Calculated properties

Q: What does vdW-DF3-opt1 give for BaPtInSn2 [Imm2]?
A: The volume is 26.6 Å³ per atom.

Task: estimate the DFT (r2SCAN) result for Sn3Pb3Si4Ge2 [Cm].
Answer: volume 28.8 Å³ per atom

Task: estimate the DFT (r2SCAN) result for rhombohedral Al$_{4}$C$_{3}$ (-2% biaxial strain in the (10-10) plane).
Answer: volume 11.1 Å³ per atom
Experiment gives unstrained Al4C3 (R-3m) a volume of 11.42 Å³/atom (diffraction).

Task: estimate the PET-OMAD-S (machine-learned potential) result for In$_{3}$P$_{2}$As [Imm2].
Answer: volume 26.3 Å³ per atom

Q: What does DFT (r2SCAN) give for YZrCu$_{2}$ [Amm2]?
A: The volume is 19.3 Å³ per atom.

Task: estimate the MS-PBEl result for W$_{2}$AuPd$_{3}$ [Pmm2] (+2.4% uniaxial strain along [001]).
Answer: volume 15.2 Å³ per atom

Q: What does TM give for AgCo$_{4}$Sn [F$\bar{4}$3m]?
A: The volume is 13.3 Å³ per atom.

Task: estimate the PBEsol+SOC result for YPtAs [P$\bar{6}$m2].
Answer: volume 19.7 Å³ per atom

Q: What does AM05 give for Nb$_{6}$WAl [Cmmm]?
A: The volume is 16.9 Å³ per atom.

Q: What does PET-OMAD-S (machine-learned potential) give for SiC [I212121] (+0.5% biaxial strain in the (001) plane)?
A: The volume is 11.0 Å³ per atom.
Experiment gives unstrained SiC (R3m) a volume of 10.35 Å³/atom (diffraction).

Q: What does hybrid DFT (HSE06) give for CdHg$_{3}$S$_{3}$Te [Pmn2$_{1}$]?
A: The volume is 28.0 Å³ per atom.

Q: What does SevenNet-0 (machine-learned potential) give for WInO4 [P21/c] (-3.6% uniaxial strain along [100])?
A: The volume is 12.6 Å³ per atom.

Task: estimate the DFT (r2SCAN) result for Cd$_{4}$ZnSTe$_{4}$ [R3m].
Answer: volume 31.8 Å³ per atom

Task: estimate the r2SCAN+rVV10 result for Ba3CoO6 [C2/m].
Answer: volume 15.5 Å³ per atom

Task: estimate the DFT (LDA) result for SnTiPtSe$_{6}$ [R3] (remark: doubtful: it relaxed to a cell whose proportions differ from the given one's by over 8%).
Answer: volume 21.8 Å³ per atom

Q: What does r2SCAN+D3(BJ) give for PtTe [R-3m] (+1.2% uniaxial strain along [1-100])?
A: The volume is 22.9 Å³ per atom.
Experimentally, unstrained PtTe (R-3m) has a volume of 22.65 Å³/atom (diffraction).

Task: estimate the SevenNet-l3i5+D3(BJ) (machine-learned potential) result for Sn$_{3}$S$_{2}$Se$_{4}$ [P3m1] (-1% uniaxial strain along [0001]).
Answer: volume 24.8 Å³ per atom

Q: What does hybrid DFT (HSE06) give for Al3PAsSb [Cm]?
A: The volume is 23.9 Å³ per atom.

Task: estimate the Stillinger-Weber (force field) result for Hg$_{4}$CdSe$_{2}$Te$_{3}$ [Imm2].
Answer: volume 31.4 Å³ per atom

Task: estimate the DFT (r2SCAN) result for K4Pt2Se3S [C2].
Answer: volume 26.4 Å³ per atom

Task: estimate the DFT-PBEsol result for CaMnSi$_{2}$O$_{6}$ [R$\bar{3}$].
Answer: volume 12.4 Å³ per atom
In the lab, CaMnSi2O6 (C2/c) shows a volume of 11.65 Å³/atom (diffraction).

Q: What does PET-OMAD-S (machine-learned potential) give for AgCuGa$_{2}$Se$_{4}$ [I$\bar{4}$] (at 6 GPa)?
A: The volume is 21.1 Å³ per atom.

Q: What does BLYP+D3(BJ) give for Zn$_{3}$S$_{2}$Se [I$\bar{4}$m2] (-0.5% biaxial strain in the (100) plane)?
A: The volume is 20.9 Å³ per atom.

Task: estimate the PET-OMAD-S (machine-learned potential) result for LaRh$_{2}$Si$_{2}$N [I4/mmm] (+4.5% biaxial strain in the (100) plane).
Answer: volume 16.1 Å³ per atom